Computed values

CoCu3 (R-3m) by r2SCAN meta-GGA (remark: doubtful: it includes the strain energy of another functional's geometry) => ΔHf 0.07 eV atom⁻¹
NbWReS6, isolated sheet, uniaxial strain of +1% in the sheet plane, transverse to the shortest primitive vector, no Poisson relaxation by DFT (PBE) => mean nearest-neighbor separation 2.417 Å, thickness d from the bottommost to the topmost atom 3.200 Å, minimum first-shell coordination distance d_min of Nb 2.464 Å, maximum first-shell bond length around niobium 2.468 Å
trigonal Ti2NbN3 (P-3m1, no. 164), ε_[0001] = +0.75%, uniaxial by PET-OMat-S (machine-learned potential) => atomic volume 10.1 Å³ per atom
V2O5 (R-3m) by DFT (PBEsol) (remark: doubtful: it relaxed to a cell whose proportions differ from the given one's by over 8%) => frequency of the lowest Γ-point optical mode (negative values denote imaginary frequencies) -62.81 cm-1
tetragonal Cd2HgSeTe2 (I-4m2, no. 119) by MACE-MPA-0 (machine-learned potential) => c44 19.10 GPa, ν_VRH 0.335, vL (polycrystal) 2.934 km s⁻¹, aggregate shear-wave velocity VS 1.462 km s⁻¹, θD from the mean sound velocity 149.9 K
monoclinic MnCl2 (C2/m, no. 12), under biaxial strain of +2.4% in the (001) plane by HSE06 hybrid DFT => theoretical VBM–CBM gap 5.03 eV
1T-ZrSe2 (P-3m1), on the lattice of SnSe2 by SevenNet-l3i5+D3(BJ) (machine-learned potential) => Hill shear modulus 17.38 GPa, E_Hill 42.63 GPa, c11 83.38 GPa, c12 20.79 GPa, c13 7.67 GPa, c33 29.16 GPa
cubic perovskite BaRuO3 (Pm-3m, no. 221) by DFT-LDA => net spin moment 0.19 Bohr magnetons per atom; vs experimental value: saturation moment per atom 0.16 μB (3C cubic perovskite)
CaSeO4 (Cmcm), on the lattice of CaSO4 by r2SCAN meta-GGA => frequency of the lowest Γ-point optical mode (negative values denote imaginary frequencies) 34.97 cm-1
monoclinic Pt6Si5 (P2_1/m, no. 11) by SCAN => DOS within ~0.4 eV of EF 0.159 states/eV per atom
trigonal Al2CS (P3m1, no. 156) by PBEsol+D3 => atomic volume 15.3 Å³ per atom
tetragonal BaTiO3 by DFT (PBEsol) => theoretical VBM–CBM gap 1.84 eV; vs experimental value: band gap 3.1 eV (bulk)
Li2TaNbO6 (R3) by PET-OMat-S (machine-learned potential) => atomic volume 10.9 Å³ per atom
α-SnO, under biaxial strain of -0.75% in the (001) plane by PBE+D3 (remark: without LO-TO splitting) => top zone-centre optical mode 489 cm-1
monoclinic InB2N2P (Cm, no. 8) by rVV10 (remark: without LO-TO splitting) => top zone-centre optical mode 1146 cm-1
trigonal Ag3Cu4Al3 (P3m1, no. 156), under biaxial strain of +4.5% in the (0001) plane by LAK => DOS within ~0.2 eV of EF 0.249 states/eV per atom
monoclinic WHf2SiO8 (Pm, no. 6), under 1.5 GPa pressure by PET-OMAD-S (machine-learned potential) => atomic volume 10.9 Å³ per atom
cubic AgMo3 (Pm-3m, no. 221) by DFT-LDA => frequency of the lowest Γ-point optical mode (negative values denote imaginary frequencies) 159.8 cm-1
monoclinic YGaAl2N4 (Pm, no. 6), lattice parameters set to InGaAl2N4 values by DFT (PBEsol) => theoretical VBM–CBM gap 2.22 eV
monoclinic ZrTi3O8 (P2/m, no. 10) by MACE-MPA-0 (machine-learned potential) => atomic volume 11.3 Å³ per atom
cubic ScAl3N4 (Pm-3m, no. 221) by DFT-LDA => direction-averaged optical dielectric constant 6.622
cubic BiPb2TaO6 (Fm-3m, no. 225) by DFT-LDA (remark: without LO-TO splitting) => top zone-centre optical mode 863 cm-1
Cu2FeGeTe4 (I-42m), at 4 GPa by DFT (PBEsol) => unit-cell edge length a 5.836 Å, length of lattice vector c 11.56 Å, mass per unit volume 6.462 g cm⁻³, mean nearest-neighbor separation 2.502 Å, avg. NN distance at the Fe site (4 neighbors) 2.483 Å
Ga3Te2Se, sheet, +3% biaxial strain in its plane by PBE0@PBE (remark: doubtful) => conduction band minimum below the vacuum level 3.58 eV
K8VO6 (Cmc21) by PBE+U => ΔHf -1.69 eV atom⁻¹
α-quartz GeO2 (P3221), +1% biaxial strain in the (0001) plane by DFT (PBEsol) => unit-cell edge length a 5.037 Å, length of lattice vector c 5.665 Å, mass per unit volume 4.187 g cm⁻³, mean nearest-neighbor separation 1.752 Å, minimum first-shell coordination distance d_min of O 1.752 Å, maximum first-shell bond length around oxygen 1.758 Å; vs experimental value: unstrained GeO2 (hexagonal, α-quartz type, P3121): density 4.228 g/cm³; unstrained GeO2 (α, quartz type (C8), P3121): a = 4.99, c = 5.65 Å
monoclinic NbMn2P12 (C2/c, no. 15) by DFT (PBE) => net spin moment 0.04 Bohr magnetons per atom
monoclinic GeSi3O8 (C2, no. 5), uniaxial ε_[010] = -1.5%, ε⊥ = 0 by rigid-ion Morse (force field) => strain-induced change in total energy 0.440 meV per atom, uniaxial tensile stress (negative in compression) -0.644 GPa
CaCu5-type LaCo5 by revTPSS => net spin moment 1.22 Bohr magnetons per atom; vs experimental value: saturation moment per atom 1.21 μB
orthorhombic Ag6CrO5 (Cmcm, no. 63) by PBE+U => maximum atom-resolved spin moment 2.430 Bohr magnetons
orthorhombic FeNi7 (Cmmm, no. 65), ε_[001] = +1.2%, uniaxial by DFT (PBEsol) => theoretical VBM–CBM gap 0.00 eV
trigonal Ti3Ta3C4Si2 (P3m1, no. 156) by PET-OMat-S (machine-learned potential) => Hill shear modulus 127.0 GPa, E_Hill 317.1 GPa, c11 352.5 GPa, c12 121.6 GPa, c13 144.9 GPa, c33 368.9 GPa